DFT results

[vdW-DF2] Hf2Mn6B in Fm-3m: V/N = 13.8 Å³/atom
[PET-OMat-S (machine-learned potential)] Ce3Pt4Ge2Si2 in Immm, P = 1.5 GPa: V/N = 19.6 Å³/atom
[PBEsol] Ga3BN3P in Cm, P = 6 GPa: V/N = 11.3 Å³/atom
[r2SCAN] Hf2Co3NiSi4 in P-4m2 (remark: doubtful): V/N = 13.2 Å³/atom
[r2SCAN] Ba2Sc2O5 in P4/mmm: V/N = 15.8 Å³/atom
[HSE06+D3] C8H24Ga2N2 in P2_1/c: V/N = 8.9 Å³/atom
[r2SCAN] Ca2RuPtO6 in C2/m: V/N = 11.4 Å³/atom
[PBEsol] CsCr5Se8 in C2/m, at 1 GPa: V/N = 20.9 Å³/atom
[r2SCAN] BaPdO3 in P6_3/mmc: V/N = 14.8 Å³/atom
[r2SCAN] Nb4Sn3 in I4/mmm: V/N = 19.6 Å³/atom
[SevenNet-l3i5 (machine-learned potential)] Co4Fe3Ni in P-4m2: V/N = 10.9 Å³/atom
[PET-OMat-S (machine-learned potential)] CoNi3Cu2 in P3m1, +1.2% uniaxial deformation along [11-20]: V/N = 11.1 Å³/atom
[HSEsol] Sr4CaHg in P4/mmm: V/N = 44.3 Å³/atom
[MACE-MPA-0 (machine-learned potential)] PdAg2Te in Cmcm: V/N = 21.0 Å³/atom
[PBEsol] In3AlNAs3 in P3m1, -1.2% equibiaxial strain in (0001): V/N = 23.0 Å³/atom
[r2SCAN+D3(BJ)-ATM] CH7P7O4 in Pc, +1% equibiaxial strain in (100): V/N = 14.8 Å³/atom
[r2SCAN] CaFeIrGe2 in I-4m2 (remark: doubtful): V/N = 17.6 Å³/atom
[SevenNet-l3i5 (machine-learned potential)] NbSiC2 in P3m1: V/N = 12.4 Å³/atom
[PET-OMat-S (machine-learned potential)] Ti3TaCo4Al4 in Pmm2: V/N = 13.9 Å³/atom
[PET-OMat-S (machine-learned potential)] Mn4ZnGaN2 in P-6m2: V/N = 11.0 Å³/atom
[LDA] Zr3Se2Te4 in P-3m1: V/N = 26.2 Å³/atom
[PBEsol] Cu2CdSnSe4 in C2: V/N = 24.1 Å³/atom [lab value: Cu2CdSnSe4 (I-42m): volume = 24.26 Å³/atom (diffraction)]
[LDA] CrSCl in Pmmn: V/N = 18.5 Å³/atom
[r2SCAN] BiPSe3 in P21/m: V/N = 26.3 Å³/atom
[PBEsol] CdHfF6 in R-3: V/N = 18.6 Å³/atom
[rSCAN] perovskite KMgF3: V/N = 12.5 Å³/atom [lab value: volume = 12.67 Å³/atom (diffraction)]
[MACE-MPA-0 (machine-learned potential)] SrCaO2 in P-3m1, ordering with P-3m1 symmetry, 25% of pairs unlike: V/N = 15.9 Å³/atom
[HSEsol] Mn3IrRhTe8 in Cm, P = 4 GPa (remark: doubtful: it relaxed to a cell whose proportions differ from the given one's by over 8%): V/N = 23.3 Å³/atom
[r2SCANh] MgWN2 in P6_3/mmc: V/N = 9.6 Å³/atom
[PBEsol] MgHg2ZnTe4 in Pmm2, -2% uniaxial deformation along [001]: V/N = 32.4 Å³/atom
[PBEsol] MnRhCoAl in F-43m: V/N = 12.3 Å³/atom
[MACE-MPA-0 (machine-learned potential)] Pb2ZnReO6 in I4/m: V/N = 13.1 Å³/atom